Calculated properties

| compound | symmetry | system | method | remark | formation energy per atom [eV per atom] | experiment |
|---|---|---|---|---|---|---|
| In2GaAl2BAs6 | P1 | P1 order with 55% unlike pairs | GGA-PBEsol | - | -0.15 | - |
| In4Ga3P6Sb | R3m, rhombohedral | - | vdW-DF2 | - | -0.24 | - |
| carbon diselenide | Pa-3, cubic | - | r2SCAN+rVV10 | - | 0.68 | - |
| SrAu4In2 | I4/mmm, tetragonal | - | HSE | - | -0.45 | - |
| ZnHgTe2 | P21/m, monoclinic | - | SCAN+rVV10 | - | -0.21 | - |
| PtCo3Ag3Cu | P-4m2 | - | LAK | doubtful: it includes the strain energy of another functional's geometry | 0.36 | - |
| Ti2Ag | Cmmm, orthorhombic | - | GGA-PBEsol | - | 0.07 | Ti2Ag (I4/mmm): formation enthalpy -6.901 kJ/mol (powder, direct synthesis calorimetry) |
| Zn3Cu2O5 | Immm, orthorhombic | - | r²SCAN | - | -0.95 | - |
| Sr3In2O4Te2 | R-3m, rhombohedral | - | rVV10 | - | -1.76 | - |
| PtPd3P | C2/m, monoclinic | - | GGA-PBEsol | - | -0.40 | - |
| In3Al3As2Sb4 | P3m1, trigonal | - | SG4 | - | -0.05 | - |
| CrRu2ZnGa | Pmmn, orthorhombic | - | BEEF-vdW | doubtful: it includes the strain energy of another functional's geometry | -0.04 | - |
| Pb2HgS2Te | Cm, monoclinic | - | PET-MAD-S 1.6 (machine-learned potential) | - | -0.43 | - |
| TaNb3Pt4Si4 | Pm, monoclinic | - | PET-OMat-S (machine-learned potential) | - | -0.81 | - |
| VCu | Pm-3m, cubic | - | r²SCAN | - | 0.29 | - |
| CrCu5 | C2/m, monoclinic | - | GGA-PBEsol | - | 0.17 | - |
| MoMnFeAl | F-43m, cubic | - | r²SCAN | - | -0.04 | - |
| ZrTiN2 | C2, monoclinic | - | BLYP | doubtful: it includes the strain energy of another functional's geometry | -1.62 | - |
| SrMnNiAs2 | I-4m2 | - | rMS-RPBEl | doubtful: it includes the strain energy of another functional's geometry | -0.65 | - |
| Ni2InCuSn4 | P-3m1, trigonal | - | SevenNet-l3i5 (machine-learned potential) | - | -0.13 | - |
| Na2InBO4 | I-4, tetragonal | - | r²SCAN | - | -2.05 | - |
| TaCoNiGa | F-43m, cubic | - | GGA-PBEsol | - | -0.35 | - |
| HgAl4Sb4Te | R3m, rhombohedral | - | GGA-PBEsol | - | -0.12 | - |
| ZrNi3Ge2Si2 | Pm, monoclinic | - | GGA-PBEsol | - | -0.44 | - |
| ZrP2O6Cl2 | P-3m1, trigonal | - | HSE06+D3(BJ) | - | -2.48 | - |
| V3WCo4Ge4 | Pm | - | AM05 | doubtful: it includes the strain energy of another functional's geometry | -0.31 | - |
| Mo2Pt2S5Te3 | P3m1 | - | LDA | doubtful: it includes the strain energy of another functional's geometry | -0.28 | - |
| Ni3Sn | Fm-3m | - | PET-OMat-S (machine-learned potential) | - | -0.13 | Ni3Sn (P63/mmc): formation enthalpy -97.3 kJ/mol (298 K) |
| Fe4ZnGaN2 | P-6m2 | - | PET-OMat-S (machine-learned potential) | doubtful: it relaxed to a cell whose proportions differ from the given one's by over 8% | -0.06 | - |
| Ta3Mn8Zn | P3m1, trigonal | - | GAM | doubtful: it includes the strain energy of another functional's geometry | 0.18 | - |
| Pb4ZnSeTe4 | Cm, monoclinic | - | PET-MAD-S 1.6 (machine-learned potential) | - | -0.50 | - |
| Ag2Au6GaSb | C2 | - | r²SCAN | - | -0.01 | - |